RbSb (space group P2₁2₁2₁) was studied in BLYP, where its volume equals 48.6 Å^3/atom. Experiment gives it a volume of 42.17 Å³/atom (diffraction).